Ho₂Mn₆Fe₁₁ (No. 166) | PBE | atomic volume 12.7 Å^3/atom
LuScMn4O8 (C2/m) | PBEsol (remark: not the ground state) | atomic volume 11.9 Å^3/atom
ordered Rb₀.₇₅Li₀.₂₅Ge (No. 62) | PBE+D3(BJ) | atomic volume 31.5 Å^3/atom
TiTaN2 (P4/mmm), +1% biaxial strain in the (001) plane | PBEsol | atomic volume 10.1 Å^3/atom
NdNi3C (Pm-3m) | PBEsol | atomic volume 12.5 Å^3/atom
BaSr₂Ti₃O₉ (No. 164), +2% (112̄0) biaxial strain | SevenNet-0 (machine-learned potential) | atomic volume 12.9 Å^3/atom
CdPtH6 (R-3) | PET-OMAD-S (machine-learned potential) | atomic volume 9.0 Å^3/atom
IrOTe (No. 156) | r²SCAN+rVV10 | atomic volume 16.9 Å^3/atom
K3NaS2O8 (P-3m1), at 7.5 GPa | PBEsol | atomic volume 12.5 Å^3/atom [observed: K3NaS2O8 (P-3m1) at ambient pressure: volume = 14.59 Å³/atom (diffraction)]
1T-HfSe2 (P-3m1) | PBE+D3(BJ) | atomic volume 24.2 Å^3/atom
ordered Mg₀.₅Cd₀.₂₅Zn₀.₂₅O (No. 6), -1.6% (001) biaxial strain | PBE | atomic volume 13.1 Å^3/atom
CsCl-type cobalt monoaluminide, under uniaxial strain of +4.5% in the [111] direction | LDA | atomic volume 11.3 Å^3/atom
Ni₅Zn₂Al₃ (No. 123) | PET-OMat-S (machine-learned potential) | atomic volume 12.0 Å^3/atom
Sc₃Al₂InN₆ (No. 25) | PBEsol | atomic volume 10.5 Å^3/atom
ordered MnTe₀.₇₅Se₀.₂₅ (No. 166), under uniaxial strain of +1.5% in the [0001] direction | MACE-MPA-0 (machine-learned potential) | atomic volume 23.3 Å^3/atom
alpha-cristobalite silicon dioxide | rigid-ion Morse (force field) | atomic volume 13.3 Å^3/atom [observed: volume = 14.35 Å³/atom (diffraction)]
ordered Hf₀.₅Zr₀.₅NiSi₂ (No. 6), -3% (001) biaxial strain | LDA | atomic volume 13.3 Å^3/atom
Au₄Cu (No. 166) | PBE | atomic volume 16.9 Å^3/atom
CaAg₄PSb (No. 160) | PBE | atomic volume 21.1 Å^3/atom
LN (No. 12), -1% (001) biaxial strain | PBE | atomic volume 12.3 Å^3/atom [observed: unstrained LiNbO3 (R3c): volume = 10.62 Å³/atom (diffraction)]
In5AlSb6 (Cm), +1.5% uniaxial strain along [010] | PET-OMat-S (machine-learned potential) | atomic volume 35.6 Å^3/atom
In₃P₂As (No. 156), +1.5% (0001) biaxial strain | GFN1-xTB (tight binding) | atomic volume 27.5 Å^3/atom
rutile (titania), -3% (100) biaxial strain | PET-MAD-S 1.6 (machine-learned potential) | atomic volume 10.1 Å^3/atom [observed: unstrained TiO2 (P42/mnm): volume = 10.41 Å³/atom (diffraction)]
CdIn₂GeO₆ (No. 187), P = 10 GPa | MACE-MPA-0 (machine-learned potential) | atomic volume 12.6 Å^3/atom
Sr₃CuFe₂O₆ (No. 123) | MACE-MPA-0 (machine-learned potential) | atomic volume 14.2 Å^3/atom
Fe6CoPt (P4/mmm), +2% biaxial strain in the (001) plane | PBEsol | atomic volume 11.9 Å^3/atom
HfTiNb2N4 (P2/m), +1.5% biaxial strain in the (001) plane | MACE-MPA-0 (machine-learned potential) | atomic volume 10.9 Å^3/atom
beta-Bi₂Pd | LDA | atomic volume 23.9 Å^3/atom [observed: volume = 24.46 Å³/atom (diffraction)]
ordered ZnS₀.₅Te₀.₅ (No. 160) | PET-OMAD-S (machine-learned potential) | atomic volume 23.5 Å^3/atom
ordered WGe₀.₂₅Si₁.₇₅ (No. 6), -1.6% (001) biaxial strain | PBE | atomic volume 13.5 Å^3/atom
nickel monosilicide (No. 59), under uniaxial strain of +1.2% in the [010] direction | r2SCAN | atomic volume 11.3 Å^3/atom [observed: unstrained NiSi (Pnma): volume = 12.10 Å³/atom (diffraction)]
orthorhombic tungsten monophosphide | PET-OMAD-S (machine-learned potential) | atomic volume 14.3 Å^3/atom [observed: volume = 14.39 Å³/atom (diffraction)]